Computed values

1. thallium hexachlorostannate (Tl$_{2}$SnCl$_{6}$) [Fm$\bar{3}$m, no. 225]: PET-MAD-S 1.6 (machine-learned potential) V/N 28 Å³ per atom [observed: volume = 27.53 Å³/atom (diffraction)]
2. NbWSe$_{2}$Te$_{2}$ [P3m1, no. 156], -3% biaxial strain in the (0001) plane: optB88-vdW N(E) within ~0.2 eV of E$_{F}$ 0.602 states/eV per atom, E$_{strain}$ 24.09 meV/atom, mean in-plane normal stress in the tension-positive convention -5.338 GPa
3. InAlP$_{2}$ [P$\bar{4}$m2, no. 115], -3% uniaxial strain along [001]: MACE-MPA-0 (machine-learned potential) lowest zone-center optical phonon frequency (negative if imaginary) 109.8 cm⁻¹
4. HfO2 [Pca21]: rSCAN calculated smallest valence-to-conduction band gap at the same k-point 5.160 eV [observed: HfO2 (phase not stated): smallest direct gap = 5.9 eV]
5. La2FeMnO6 [Fm-3m]: LDA C44 93.18 GPa, largest local magnetic moment (spin contribution) 2.447 Bohr magnetons
6. PbCdS$_{2}$ [P4/mmm, no. 123]: PET-OMAD-S (machine-learned potential) formation energy per atom -0.5 eV/atom
7. Pb$_{2}$Si$_{2}$Se$_{3}$Te$_{3}$ [Cm, no. 8]: r²SCAN+rVV10 (remark: doubtful: it includes the strain energy of another functional's geometry) formation energy per atom -0.2 eV/atom
8. CoNi3Si4 [R3], -2% biaxial strain in the (0001) plane: PBE a-axis length 6.234 angstrom, c 7.876 angstrom, crystal density 6.528 g cm⁻³, average nearest-neighbor distance 2.338 angstrom, shortest Co–X distance (X in the first shell) 2.354 angstrom, largest Co–ligand distance in the first coordination shell 2.426 angstrom
9. BiMnTe3 [C2/m]: optB88-vdW formation energy per atom -0.1 eV/atom
10. rock-salt tin monophosphide: PBEsol V/N 21 Å³ per atom
11. LiCuF2 [P4/mmm]: SevenNet-l3i5 (machine-learned potential) (remark: doubtful: it relaxed to a cell whose proportions differ from the given one's by over 8%) lowest zone-center optical phonon frequency (negative if imaginary) -128.2 cm⁻¹
12. Zn$_{2}$SSe [P3m1, no. 156]: PBE (remark: doubtful: it includes the strain energy of another functional's geometry) formation energy per atom -0.7 eV/atom
13. SrBaZr$_{2}$O$_{6}$ [P4/mmm, no. 123]: PBEsol+SOC (remark: doubtful: it includes the strain energy of another functional's geometry) energy difference ΔE with respect to the Amm2 ordered configuration 1.776 meV/atom
14. NbVSiGe [Pmmm, no. 47]: PET-MAD-S 1.6 (machine-learned potential) (remark: without LO-TO splitting) top zone-centre optical mode 338 cm⁻¹
15. W$_{3}$Re [Immm, no. 71], -1.6% uniaxial strain along [010]: PET-OMat-S (machine-learned potential) E$_{strain}$ 4.761 meV/atom, σ (uniaxial, tension positive) -6.036 GPa
16. Na$_{3}$Cd$_{2}$ [P4/mmm, no. 123], at 2 GPa: MACE-MPA-0 (machine-learned potential) V/N 26 Å³ per atom